DFT results

TaWMo (Fmm2) by RPBE => density of states N(E) averaged over approximately EF ± 0.2 eV 0.490 states/eV per atom, average electron speed at the Fermi level 7.418 10⁵ m/s
WGeSi (Cmcm), neutral Ge on the Si site, 36 atoms per supercell by rSCAN => density of states N(E) averaged over approximately EF ± 0.4 eV 0.159 states/eV per atom
(1 0 0)-oriented ordered In0.4Al0.6P surface (Imm2), 4.0 Å thick film by RPBE+D3(BJ) => computed lowest direct band-gap energy E_dir 2.214 eV
(0001)-oriented TaGeSi surface (P3212), 4.4 Å thick film by DFT (PBE) (remark: doubtful: it includes the strain energy of another functional's geometry) => γ_surf 1.82 J/m^2
2H-GaS, nanosheet, 2-layer by PBE+D3(BJ) => mean nearest-neighbor separation 2.342 Å, thickness between the outermost atoms 12.36 Å, average spacing between adjacent layers 7.727 Å
ordered Hf0.5Zr0.5TiN (Cmmm) by DFT (PBEsol) => Debye characteristic temperature from elastic data 517.7 K
InSn3 (I4/mmm) by revPBE => volume 29.2 Å³/atom
calcite-type FeBO3 (R-3c) by DFT (PBEsol) => maximum local spin moment 3.805 μB [lab value: ordered moment = 4.7 μB (for Fe, 77 K)]
(11-20)-oriented LuCuNI surface (P3m1), 3.7 Å thick film by HSEsol => computed VBM–CBM gap 2.79 eV
(1 1 0)-oriented V2FePd surface (P4/mmm), 5.7 Å thick film by DFT (PBE) (remark: doubtful) => mean nearest-neighbor separation 2.447 Å, slab thickness d between the centres of the outermost atoms 3.920 Å, minimum distance between any two atoms 2.320 Å
Ti2NbMoN4 (P-3m1), neutral vacant Mo site, 32 atoms per supercell by rev-vdW-DF2 => density of states N(E) averaged over approximately EF ± 0.4 eV 0.631 states/eV per atom
HfZrTi2O8 (I-4) by r2SCAN meta-GGA => computed VBM–CBM gap 3.66 eV
(11-20)-oriented Al2CO surface (P-6m2), 5.2 Å thick film by r2SCAN+rVV10 => electron affinity χ 2.90 eV
CeCuBi (F-43m) by PBE+D4 => total magnetic moment per atom 0.32 μB/atom
BiSbTe3, nanosheet by DFT (PBEsol) => ionization potential 5.14 eV
In2SSe2, Pb on the In site (next to 1 S and 3 Se) in a sheet, x_Pb = 12.5% by DFT (PBEsol) (remark: doubtful) => work function 5.87 eV
Al3P2As, (100) slab, around 8 Å thick, {110} surface in the parent cubic setting, substitutional Sb on the outermost As sites by r2SCAN meta-GGA => electron affinity χ 4.29 eV
tolbachite (CuCl2) (C2/m) by PBE+D3(BJ) => maximum local spin moment 0.497 μB [lab value: ordered moment = 0.5 μB (for Cu, at 2 K, by neutron diffraction, on a powder)]
10H-PbI2, nanosheet, 1L nanosheet by r2SCAN+D3(BJ) => mean nearest-neighbor separation 3.246 Å, thickness between the outermost atoms 3.765 Å, lattice parameter a 4.581 Å
(11-20)-oriented L11 CoPt surface (R-3m), 8.0 Å thick film by DFT (PBEsol) => γ_surf 2.42 J/m^2
ordered In0.5Ga1.5S3 (R3), Ge on the In site, 1-in-4 replacement by DFT (PBE) => lattice parameter a 6.312 Å, lattice constant c 17.08 Å, ⟨d⟩ from the doped site to its 6 NNs 2.558 Å, relative change in volume per atom -0.434 %
NaLiAsPN4 (I-4), neutral O interstitial, 32 atoms per supercell by DFT (PBEsol) => maximum host-atom displacement Δr_max 0.513 Å
ZnSnN2 (R3m), (11-20) surface, 5.1 Å film by DFT (PBEsol) => ionization potential 5.09 eV
Zr4H7O (P-43m) by WC (remark: doubtful: it includes the strain energy of another functional's geometry) => E_f -0.99 eV atom⁻¹
(11-20)-oriented CuPt-type In0.5Al0.5P surface, 8.0 Å thick film by DFT (PBEsol) => ionization potential 5.55 eV
ordered In0.4Ga0.4Al0.2Sb (C2221) by r2SCAN meta-GGA => lattice parameter a 6.308 Å, b 31.61 Å, lattice constant c 6.311 Å, density 5.305 g/cm³, mean nearest-neighbor separation 2.707 Å, average distance from Ga to its 4 nearest neighbors 2.681 Å
NbSeSBr2 (C2/m), nanosheet, 2-layer by PBE+D3(BJ) => me* 1.20 m0
ZrNbBSi (R3m) by WC => density of states N(E) averaged over approximately EF ± 0.2 eV 0.384 states/eV per atom, average electron speed at the Fermi level 3.786 10⁵ m/s
(0 0 1)-oriented AlTaO4 surface (P2/c), 9.8 Å thick film by HSE06@PBE => electron affinity χ 3.11 eV
brucite H2MgO2 (P-3m1), sheet, 4 layers by rVV10 => energy of cleavage 0.57 J/m^2
NbSSe (P-6m2), I substituting for Se, 1 in 8 by PBE+D3(BJ) (remark: doubtful) => density of states N(E) averaged over approximately EF ± 0.4 eV 0.608 states/eV per atom
(11-20)-oriented VNbC2 surface (P-6m2), 4.5 Å thick film by DFT (PBEsol) => γ_surf 3.31 J/m^2